Simulation summary

Nd3Bi7 (space group Immm), (010) surface | r²SCAN+rVV10 | work function: 4.50 eV
Zr2YN3 (110) surface (space group #139) | r²SCAN | work function: 1.80 eV
Ir4ThSr (space group #216) | r²SCAN | shear modulus: 70.5 GPa | Young's modulus: 189 GPa
InPt5Si (113) surface (space group #123) | r²SCAN | work function: 5.02 eV
V2HfO6 (space group #12) | derived from the RPA on the spins' coupling (on r²SCAN+U's orbitals) (remark: too small to rank the orders) | lead of the best antiparallel order over parallel spins by the RPA: 0.6 meV per magnetic atom
SnBaS3 (111) surface (space group #62) | r²SCAN | surface energy: 0.44 J/m2
V6CdCu9K2O26 (space group #6) | r²SCAN+U | formation energy: -1.70 eV/atom
Fe15Mn2Sc2 (space group #166), double counting: fixed, bands: pbesol, kelvin: 600 | PBEsol+DMFT at 600 K with a fixed double counting, paramagnetic | paramagnet's gap by DMFT: 0.0 eV | paramagnet's largest lasting local moment along one axis by DMFT: 3.20 μB | largest instantaneous local moment along one axis by DMFT: 3.47 μB
Hg2Na5Rb (space group #71) | r²SCAN | formation energy: -0.14 eV/atom
Ru6NiTa5 (011) surface (space group #71), spin-paired calculation | r²SCAN | surface energy: 2.65 J/m2
Na2C2O4 (space group #14) | HSE06 | calculated least direct gap: 5.18 eV
perovskite TiMnO3 (121) surface | r²SCAN | surface energy: 1.18 J/m2
Zn5Se4S (space group R3m) | G0W0@HSE06 | least direct gap by G0W0 from HSE06: 3.00 eV | excess of the least direct gap over the band gap by G0W0 from HSE06: 0.00 eV [lab value: ZnS0.2Se0.8 (P63mc): band gap = 2.84 eV (nanostructure, UV-vis absorption edge)]
Mn7SrO12 (space group #204) | r²SCAN | shear modulus: 91 GPa | Young's modulus: 238 GPa
W2Si (space group #70) | PBEsol+DMFT at 600 K with a fixed double counting | magnetic ions' share of the states at the poorer edge of the gap by DMFT, taken as 0 if there is no gap or a wide band sets it: 0.00 %
Ag5Se3 (space group P-1) | r²SCAN | formation energy: -0.08 eV/atom
LiSbTeO6 (space group #163) | r²SCAN | calculated band gap: 3.17 eV
BiTlPt2 (space group #187) | rev-vdW-DF2 | density: 14.86 g/cm³ | energy above competing phases: 0 meV/atom | states at Fermi level: 0.40 per eV per atom
NiTiAs (space group #62), temperature: 1600 | PET-MAD, by classical dynamics | mean linear thermal expansion from 300 K to 1600 K in dynamics under a universal potential: 14.8 10⁻⁶/K
ZnCdHg2S4 (space group #121) | r²SCAN+rVV10 | bulk modulus: 67 GPa
AlHg2CuS4 (space group #82) | HSE06 | calculated least direct gap: 1.34 eV | calculated band gap with spin-orbit coupling: 1.32 eV
Ni2La3Ge2 (space group #57) | PBEsol | formation energy: -0.67 eV/atom
ZrLiKSe3 (space group #63) | HSE06 | calculated least direct gap: 1.80 eV | density: 4.14 g/cm³ | energy above competing phases: 1 meV/atom
Hf3RuRh4 (space group Pbam) | r²SCAN | formation energy: -0.86 eV/atom